With HSE06, we obtain for K4Na2AsBi (space group P-6m2) a calculated smallest direct gap of 0.399 eV.

With PBEsol, we obtain for tetragonal ordered Cd₀.₂₅Zn₀.₇₅Te (space group No. 115) ((001) biaxial strain, ε = -1.6%) a calculated smallest direct gap of 1.012 eV.

Calculations on trigonal ordered Cs₀.₅Na₀.₅CdP (space group No. 164) with TM (remark: doubtful: it relaxed to a cell whose proportions differ from the given one's by over 8%) yield a calculated smallest direct gap of 0.702 eV.

Calculations on orthorhombic HRhS₂ (space group No. 31) with r²SCAN+D3(BJ) yield a calculated smallest direct gap of 0.681 eV.

With HSE06, we obtain for trigonal ordered Ba₀.₅Sr₀.₅AgP (space group No. 164) a calculated smallest direct gap of 1.027 eV.

With r²SCAN+rVV10, we obtain for shcherbinaite (V₂O₅) a calculated smallest direct gap of 2.367 eV. Measurements on it find a smallest direct gap of 2.3 eV (powder, diffuse reflectance).

With HSE06, we obtain for rhombohedral potassium gold hydride (K₂AuH) (space group No. 166) a calculated smallest direct gap of 2.879 eV.

Calculations on tetragonal scandium yttrium nitride (Sc₃Y₂N₅) (space group No. 139) with HSE06 yield a calculated smallest direct gap of 1.070 eV.